Simulation summary

PBEsol predicts that MnCo (space group P-6m2) (on the lattice of TiCo) has a calculated Eg of 0.00 eV.
r2SCAN gives Hf1 O6 Pb2 Zr1 (space group R3m) (under uniaxial strain of +1.6% in the [0001] direction) a calculated Eg of 3.56 eV.
In experiments on LaLuO3 (Pnma), the optical gap is 5.6 eV (at an unstated temperature, on a single crystal). WC predicts that lanthanum lutetium oxide (space group P3m1) has a calculated Eg of 4.01 eV.
r2SCAN gives InGa3As2Sb2 (space group P3m1) (+2.4% biaxial strain in the (0001) plane) a calculated Eg of 0.00 eV.
In the lab, In3Al2P5 (alloy, P63mc) shows a band gap of 2.23 eV (nanostructure, 300 K, photoluminescence). HSE03 gives In3Al2P5 (space group I-4m2) a calculated Eg of 1.88 eV.
HSE06@PBE gives Ca3GeS (space group Imma) (-3% uniaxial strain along [010]) a calculated Eg of 0.96 eV.
LDA gives Sc4InN5 (space group C2/m) a calculated Eg of 0.65 eV.
AM05 predicts that Hg1 N2 Si1 (space group P3m1) (under 10 GPa pressure) has a calculated Eg of 0.00 eV.
Experimentally, unstrained OsP2 (Pnnm) has an optical gap of 1.2 eV (ceramic, 298 K, approximate, sintered sample, diffuse reflectance). HSE06 predicts that marcasite-type osmium diphosphide (space group Pnnm) (under uniaxial strain of +1% in the [100] direction) has a calculated Eg of 1.48 eV.
In the lab, unstrained GeTe (R3m) shows an optical gap of 0.8 eV (crystalline, approximate absorption edge, probably Burstein-shifted above the true gap). HSE06 gives rhombohedral germanium telluride (ε_biax = -2.4% in the (0001) plane, all other strains zero) (remark: doubtful: the step to a band edge, which was taken from another method's bands, may not hold here) a calculated Eg of 0.21 eV.
HSE06@PBE gives Ga2 S2 Se1 (space group Imm2) (ε_biax = +2.4% in the (100) plane, all other strains zero) a calculated Eg of 1.30 eV.
In the lab, unstrained In0.8Ga0.2Sb (alloy, F-43m) shows a band gap of 0.23 eV (polycrystal, 300 K, electrical and optical). LDA predicts that ordered In0.8Ga0.2Sb (space group Cm) (under biaxial strain of +2.4% in the (001) plane) has a calculated Eg of 0.00 eV.
LDA gives Ge3 S1 Se1 Te1 (space group P3m1) (under biaxial strain of -2.25% in the (11-20) plane) a calculated Eg of 0.00 eV.
GLLB-SC predicts that Hg1 Mg1 Se1 Te1 (space group R3m) has a calculated Eg of 1.02 eV.
In experiments on unstrained Gd2CuO4 (I4/mmm), the optical gap is 1.36 eV. PBE gives gadolinium cuprate (space group I4/mmm) (under uniaxial strain of -1.5% in the [001] direction) a calculated Eg of 0.00 eV.
PBE predicts that Mo2 Nb1 P4 Ta1 (space group Amm2) (under biaxial strain of +1.5% in the (001) plane) has a calculated Eg of 0.00 eV.